Within r²SCAN, CuAlCl4 (space group P2/m) (-2.4% uniaxial strain along [100]) is found to have a calculated smallest direct gap of 2.356 eV. Measurements on unstrained CuAlCl4 (P-42c) find an optical gap of 4.3 eV (powder, diffuse reflectance edge).
Ga2Al2NSb3 (space group P-4m2, No. 115) was studied in PBE (remark: doubtful: it includes the strain energy of another functional's geometry), where its formation energy equals 0.10 eV per atom.
Within PBE+U, Mn5Ni4Zn3O16 (space group P-4m2, No. 115) is found to have a volume of 10.8 Å³ per atom.
TiWO5 (space group Pmm2, No. 25) was studied in PET-OMAD-S (machine-learned potential) (remark: without LO-TO splitting), where its highest zone-center phonon frequency equals 953 cm⁻¹.
RuNi3GeSi3 (space group R3, No. 146) was studied in PBEsol, where its formation energy equals -0.51 eV per atom.
Within rev-vdW-DF2, AlBP2 (space group C2/m, No. 12) (at a pressure of 4 GPa) is found to have a lattice constant a of 10.71 Å, a lattice constant b of 3.227 Å, a lattice constant c of 7.136 Å, a density of 2.940 g/cm³, a mean distance to the nearest neighbour of 1.983 Å and a shortest distance from B to its first shell of neighbours of 1.915 Å.
Within PBE, ZrNbMn (space group Imma) (+0.8% uniaxial strain along [001]) is found to have a lattice constant a of 5.282 Å, a lattice constant b of 5.504 Å, a lattice constant c of 7.149 Å, a density of 7.640 g/cm³, a mean distance to the nearest neighbour of 2.719 Å and a shortest distance from Nb to its first shell of neighbours of 2.614 Å.
CaCo2O4 (space group Pnma, No. 62) was studied in r²SCAN, where its largest spin moment on one atom equals 0.000 μB.
anatase (titanium(IV) oxide) was studied in PBE, where its lowest optical phonon at the zone centre (negative if imaginary) equals 120.5 cm⁻¹.
Within MACE-MPA-0 (machine-learned potential), ordered Cs0.5Li0.5Ta0.5Nb0.5O3 (space group R3m, No. 160) is found to have a bulk modulus of 88 GPa.
Within PBEsol, HfPtSi (space group F-43m, No. 216) is found to have a lowest optical phonon at the zone centre (negative if imaginary) of 183.8 cm⁻¹.
ordered Ta0.5Nb0.5As0.5P0.5 (space group Imm2, No. 44) (+3% equibiaxial strain in (010), other strain components zero) was studied in PBE, where its mean Fermi velocity equals 3.206 10⁵ m/s.
ordered Sc0.625In0.25Ga0.125N (space group Cm, No. 8) was studied in PET-OMAD-S+D3(BJ) (machine-learned potential), where its volume equals 11.0 Å³ per atom.
Within SevenNet-l3i5 (machine-learned potential), ordered W1.5Mo0.5IrCu (space group Pm, No. 6) (remark: without LO-TO splitting) is found to have a highest zone-center phonon frequency of 211 cm⁻¹.
C5Ge2Si5 (space group Pmm2, No. 25) was studied in PBE, where its volume equals 12.5 Å³ per atom.
A two-dimensional (2D) nanosheet of MoSeTe (+3.6% equibiaxial in-plane strain) was studied in HSE06@PBE, where its electron affinity equals 3.96 eV.
Within PBE+D3(BJ), Si2GeO6 (space group C222, No. 21) (+1% isotropic strain within the (001) plane) is found to have a calculated smallest direct gap of 4.834 eV.
A sheet of TlGaSSe was studied in r2SCAN+D3(BJ) (remark: doubtful), where its ionization potential equals 5.94 eV.
Ba2TiSnO6 (space group P4/mmm, No. 123) was studied in HSE06, where its calculated smallest direct gap equals 3.466 eV.
Mg4Ag3Au (space group Im-3m, No. 229) (-1.5% isotropic strain within the (001) plane) was studied in r²SCAN, where its density of states within about 0.2 eV of the Fermi level equals 0.275 states/eV per atom.
Within PBEsol, wurtzite GaN (space group P63mc) (-1.5% biaxial strain in the (11-20) plane) is found to have a volume of 11.3 Å³ per atom. Measurements on unstrained GaN (P63mc) find a volume of 11.52 Å³/atom (diffraction).
Within r²SCAN, NbMo2Se4 (space group C2/m, No. 12) (remark: doubtful: it includes the strain energy of another functional's geometry) is found to have a formation energy of -0.58 eV per atom.
Within PBE, ordered Cd0.5Zn0.5S0.5Se0.5 (space group P3m1, No. 156) is found to have a calculated smallest direct gap of 0.717 eV. In the lab, Cd0.5Zn0.5S0.5Se0.5 (wurtzite, P63mc) shows a band gap of 2.43 eV (film, 300 K, optical transmission).
Within revPBE, RuCoSnAl (space group P4mm, No. 99) (lattice parameters set to RuCoGaAl values) is found to have a calculated band gap of 0.00 eV.
Within LDA, Mg2AgCd (space group Fm-3m, No. 225) (uniaxially strained by -2% along [111]) is found to have a density of states within about 0.2 eV of the Fermi level of 0.260 states/eV per atom, a mean Fermi velocity of 12.94 10⁵ m/s, an energy relative to the unstrained cell of 3.587 meV/atom and a uniaxial stress, positive in tension of -3.274 GPa.
In2AlAsSb2 (space group Imm2, No. 44) (-3% isotropic strain within the (001) plane) was studied in SevenNet-0 (machine-learned potential), where its energy relative to the unstrained cell equals 9.478 meV/atom and its mean in-plane stress, positive in tension equals -1.630 GPa.
cubic CaTiO3 (space group Pm-3m) was studied in PBEsol, where its mean electron effective mass equals 0.53 electron masses.
Within PBE, ordered AlAs0.25P0.75 (space group P-43m, No. 215) (-0.75% isotropic strain within the (111) plane) is found to have a lowest optical phonon at the zone centre (negative if imaginary) of 118.8 cm⁻¹.
Within PBE+U, trirutile Cr2WO6 (space group P42/mnm) is found to have a largest spin moment on one atom of 2.940 μB. As measured, it has an ordered moment of 2.1 μB (tetragonal, for Cr, neutron diffraction).
LiInCl2 (space group P4/mmm, No. 123) (lattice parameters set to LiAgCl2 values) was studied in HSE06, where its calculated smallest direct gap equals 3.138 eV.
Within PBEsol, Ni3Cd3Te4 (space group Pm, No. 6) is found to have a lattice constant a of 6.383 Å, a lattice constant b of 3.997 Å, a lattice constant c of 8.731 Å, a density of 7.687 g/cm³, a mean distance to the nearest neighbour of 2.575 Å and a β of the conventional cell of 96.88 °.
Sc2AgCuCl8 (space group P-4) (+4.5% biaxial strain in the (110) plane, other dimensions held) was studied in PBE, where its mean electron effective mass equals 1.21 electron masses.